We ran DFT (r2SCAN) on Nb₂W₂Ta in I4/mmm (remark: doubtful: it includes the strain energy of another functional's geometry) and found that its formation energy is 0.0 eV per atom.

When inverse spinel magnesium gallate in Imma (under uniaxial strain of -2.4% in the [010] direction, other dimensions fixed) is calculated with DFT-PBEsol, the calculated band gap is 2.8 eV.

When Zn₂Sb₂Te₅ in P3̄m1 is calculated with PBE+D3(BJ), the volume is 27 Å³ per atom.

We ran DFT-PBEsol on ordered Hf₀.₇₅Zr₀.₂₅O₂ in P4̄m2 ((100) in-plane biaxial strain of -1.6%) and found that its energy relative to the unstrained cell is 5.835 meV/atom and its mean in-plane stress, positive in tension is -5.372 GPa.

We ran MACE-MPA-0 (machine-learned potential) on CrWP₄ in Cm (remark: without LO-TO splitting) and found that its highest zone-center phonon frequency is 391 cm⁻¹.

We ran DFT (LDA) on Pb2ZrTiO6 in I4mm and found that its calculated smallest direct gap is 2.559 eV.

When 1T-zirconium diselenide in P3̄m1 (with the lattice vectors of SnSe₂) is calculated with PBE+D3(BJ), the calculated smallest direct gap is 0.803 eV. Measurements on unstrained ZrSe2 (P-3m1) find a smallest direct gap of 1.61 eV.

When V2WCrN2 in P4mm is calculated with DFT (r2SCAN), the formation energy is -0.7 eV per atom.

When tricobalt boride (Co₃B) in P3̄m1 is calculated with PET-OMat-S (machine-learned potential), the lowest optical phonon at the zone centre (negative if imaginary) is 132.3 cm⁻¹.

We ran PET-MAD-S 1.6 (machine-learned potential) on ordered MgS₀.₅Te₀.₅ in P3m1 and found that its elastic constant C44 is 14.22 GPa, its Poisson's ratio (Hill average) is 0.333, its longitudinal speed of sound in a polycrystal is 4.603 km/s, its transverse speed of sound in a polycrystal is 2.303 km/s and its elastic Debye temperature is 254.0 K.

When Rb₂As₃ in Fmmm is calculated with DFT (LDA), the calculated smallest direct gap is 0.261 eV.

We ran rigid-ion Morse (force field) on Fe₄NiMgO₈ in F4̄3m and found that its shear modulus (Hill average) is 70.09 GPa, its Young's modulus (Hill average) is 186.8 GPa, its elastic constant C11 is 248.3 GPa, its elastic constant C12 is 155.4 GPa, its elastic constant C44 is 92.40 GPa and its Poisson's ratio (Hill average) is 0.333.